First-principles data

When SY (Fm-3m) is measured, the volume is 20.65 Å³/atom (diffraction). Within DFT-LDA, NaCl-type SY is found to have a volume of 19.8 Å^3/atom.
When unstrained Sb (R-3m) is measured, the volume is 29.96 Å³/atom (4 K, diffraction). gray antimony (Sb) ((0001) in-plane biaxial strain of -2%) was studied in vdW-DF-cx, where its volume equals 30.6 Å^3/atom.